Simulation summary

Crystal  Space group  Case  lab value  Functional  Result
CaF2-type cobalt disilicide  -  spin-orbit: if heavy  superconducting temperature = 1.22 K  isotropic Eliashberg theory in r²SCAN  isotropic Eliashberg Tc 0.4 K
LiSn3Se4  I4/mmm, #139  -  -  isotropic Eliashberg theory in PBEsol  isotropic Eliashberg Tc 5.5 K
Ta2V2CN  Cm, #8  spin-orbit: if heavy  -  Eliashberg theory (on r²SCAN's linear response, with PBEsol's spin-orbit correction)  isotropic Eliashberg Tc 0.7 K; Tc (anisotropic Eliashberg, r2SCAN, any SOC correction included) 1.0 K; dimensionless e-ph coupling constant 0.42; logarithmic average phonon frequency ω_log in r2SCAN, including any spin-orbit correction 26.4 meV; Sommerfeld coefficient γ (r2SCAN, SOC-corrected where applicable) 11.06 mJ/(mol K²); clean-limit λL (r2SCAN, SOC-corrected where applicable) 54 nm
KSc3Se4  R-3m, #166  spin-orbit: if heavy  -  isotropic Eliashberg theory in r²SCAN  isotropic Eliashberg Tc 4.4 K
Ca2Pd3  Immm, #71  -  -  isotropic Eliashberg theory in r²SCAN  isotropic Eliashberg Tc 0.0 K
rock-salt scandium monosulfide  -  spin-orbit: if heavy  superconducting temperature = 4.8 K (by specific heat, on a polycrystal)  isotropic Eliashberg theory in r²SCAN  isotropic Eliashberg Tc 8.5 K
YB2C2  P4/mbm, #127  -  superconducting temperature = 1 K (by heat capacity, on a textured polycrystal)  isotropic Eliashberg theory in r²SCAN  isotropic Eliashberg Tc 2.7 K
AlB  R3m, #160  -  -  isotropic Eliashberg theory in r²SCAN  isotropic Eliashberg Tc 2.1 K
Y2Mg3Zn3  R3m  -  -  isotropic Eliashberg theory in r²SCAN  isotropic Eliashberg Tc 0.0 K
Ta2Se  P4/nmm, #129  -  superconducting temperature = 3.8 K (by susceptibility, resistivity and heat capacity, on a polycrystal)  isotropic Eliashberg theory in PBEsol  isotropic Eliashberg Tc 5.9 K
TiTaSi4  Amm2, #38  spin-orbit: if heavy  -  Eliashberg theory (on r²SCAN's linear response, with PBEsol's spin-orbit correction)  isotropic Eliashberg Tc 2.2 K; Tc (anisotropic Eliashberg, r2SCAN, any SOC correction included) 2.6 K; dimensionless e-ph coupling constant 0.52; logarithmic average phonon frequency ω_log in r2SCAN, including any spin-orbit correction 24.6 meV; Sommerfeld coefficient γ (r2SCAN, SOC-corrected where applicable) 9.19 mJ/(mol K²); clean-limit λL (r2SCAN, SOC-corrected where applicable) 59 nm
Nb6Mo5Ru  Immm, #71  -  -  isotropic Eliashberg theory in r²SCAN  isotropic Eliashberg Tc 0.0 K